Computed values

CdBeS2 in I-42d; r2SCAN+rVV10; mean atomic volume: 18.8 A^3/atom
ordered Ba₀.₂₅Sr₀.₇₅SiO₃ in #5; r2SCAN meta-GGA; mean atomic volume: 14.1 A^3/atom
LaRhTe in #216; r2SCANh; mean atomic volume: 25.4 A^3/atom
Pt₂Si₃ in #194; r2SCAN meta-GGA; mean atomic volume: 15.9 A^3/atom
K₂NiO₂ in #139; HSE06 hybrid DFT; mean atomic volume: 20.2 A^3/atom [measured: volume 20.06 Å³/atom (diffraction)]
ordered ZnSiAs₀.₅P₁.₅ in #5; r2SCAN+rVV10; mean atomic volume: 19.4 A^3/atom
CaPd5As2 in I4/mmm; r2SCAN meta-GGA; mean atomic volume: 17.1 A^3/atom
La2MoO6 in I-42m; PBE0; mean atomic volume: 16.5 A^3/atom [measured: volume 14.85 Å³/atom (diffraction)]
Rb₄As₂S₅ in #9; r2SCANh; mean atomic volume: 33.8 A^3/atom
Hf₂Mo₂C₃ in #166; r2SCAN meta-GGA; mean atomic volume: 12.4 A^3/atom
CaF2 in Fm-3m; r2SCAN+rVV10; mean atomic volume: 13.2 A^3/atom [measured: volume 13.58 Å³/atom (diffraction)]
BeCdSn2As4 in I-4; r2SCAN meta-GGA; mean atomic volume: 25.1 A^3/atom